First-principles data

Experiment gives CoCl2 (R-3m) a band gap of 3.9 eV (film, 1 layer, scanning tunnelling spectroscopy at low temperature). With PBEsol0, we obtain for a 2D form of CdCl2-type cobalt(II) chloride (N = 2 layers) a calculated energy gap of 4.82 eV.

Calculations on a neutral Sb-on-Fe antisite in FeNi₆Sb (space group #123) (32 atoms per supercell, pure elements as reference) with DFT (PBEsol) yield a formation energy E_f of -0.32 eV.

With PW91, we obtain for the (110) surface of LaVN2F2 (space group Imma) (10.7 Å film) an electron affinity (EA) of 3.86 eV.

Calculations on the (11-20) surface of Li2SbNbO6 (space group R-3) (7.8 Å film) with DFT (PBE) yield an ionization energy of 7.02 eV.

Calculations on PdNiGe₂ (space group #26) with r2SCAN meta-GGA yield a DOS near EF (about ±0.2 eV) of 0.292 states/eV per atom.

Calculations on the (100) face of GaAl₂As₃ (space group #119) (slab thickness = 4.0 Å) with r²SCAN+D3(BJ) yield an ionization energy of 5.77 eV.

Calculations on the (010) face of CaPtGa (space group #62) (slab thickness = 6.6 Å) with r2SCAN meta-GGA (remark: doubtful) yield a DOS near EF (about ±0.2 eV) of 0.462 states/eV per atom.

With HSEsol, we obtain for a sheet of BiSbSeTe2 (space group R3m) (1 layer) a calculated energy gap of 1.35 eV.

Calculations on a sheet of HfTaSSe3 (space group Cm) (1 layer) with r²SCAN+D3(BJ) yield a DOS near EF (about ±0.2 eV) of 0.326 states/eV per atom.

Calculations on ZnSiCS (space group #160) with r²SCAN+D3(BJ) yield a calculated energy gap of 0.00 eV.

With DFT-LDA, we obtain for CSi₃ (space group #115) a DOS near EF (about ±0.4 eV) of 0.152 states/eV per atom.

In experiments on HfO2 (P21/c), the volume is 11.53 Å³/atom (diffraction). Calculations on t-hafnia with PBEsol+U yield a V/N of 10.9 Å³/atom.

In experiments on BaTe3 (P-421m), a = 7.915, c = 4.43 Å. With DFT (PBEsol), we obtain for BaTe3 (space group P-421m) a lattice parameter along the a axis of 7.893 angstrom, a c-axis lattice parameter of 4.241 angstrom, a mass density of 6.538 g/cm^3, a mean nearest-neighbor separation of 3.128 angstrom and a minimum distance between any two atoms of 2.983 angstrom.

With AM05, we obtain for a substitutional Cd impurity at the Li site in LiSrSbS₃ (space group #14) (1 out of 4) (remark: doubtful: it includes the strain energy of another functional's geometry) a substitution energy E_sub of 2.04 eV.

Calculations on a neutral Zn vacancy in MgCaZnO₃ (space group #156) (24-atom supercell) with DFT (PBEsol) yield a total spin magnetic moment of the cell of 2 μB and a largest local magnetic moment (spin contribution) of 0.372 μB.

With optB88-vdW, we obtain for a substitutional B impurity at the C site in Zr₄Al₂CN (space group #164) (1 out of 4) a DOS near EF (about ±0.4 eV) of 0.394 states/eV per atom.